| Formula | Symmetry | System | Method | Result | experimental value |
|---|---|---|---|---|---|
| B1 cadmium(II) oxide | - | - | DFT-PBEsol | volumetric mass density 8.178 g/cc; average distance from each atom to its closest neighbor 2.354 angstrom; unit cell dimension a 4.707 angstrom; average distance from the Cd site to its 6 nearest neighbors 2.354 angstrom | density 8.15 g/cm³ (293 K, crystalline), a = 4.695 Å (298 K) |
| HfZrO4 | P-4m2 | +1.5% shear strain between [001] and [110] | GW (G0W0 from PBE) | theoretical Eg^dir 6.019 eV | - |
| α-lead(IV) oxide | - | +2% equibiaxial strain in (100) | PET-OMAD-S+D3(BJ) (machine-learned potential) | strain energy per atom 2.781 meV atom⁻¹; mean in-plane stress (negative in compression) 1.657 GPa | - |
| orthorhombic bismuth indate | Pnma | +3% equibiaxial strain in (001) | PBE+D3 | theoretical Eg^dir 2.285 eV | - |
| orthorhombic TiZrS4 | P2_12_12 | - | DFT-PBE | ΔE (vs. P4/nbm phase) -119.1 meV atom⁻¹ | - |
| rhombohedral Ti2AlCuO6 | R3 | uniaxially strained by -1% along [1-100] | rigid-ion Morse (force field) | atomic volume 9 Å³/atom | - |
| monoclinic manganese chloride | C2/m | -2% equibiaxial strain in (001) | DFT-HSE06 | theoretical VBM–CBM gap 4.7 eV | - |
| trigonal stannic oxide | P3_121 | - | GW (G0W0 from PBE) | theoretical Eg^dir 3.215 eV | SnO2 (rutile, P42/mnm): band gap 3.8 eV (powder, UV-vis-NIR diffuse reflectance) |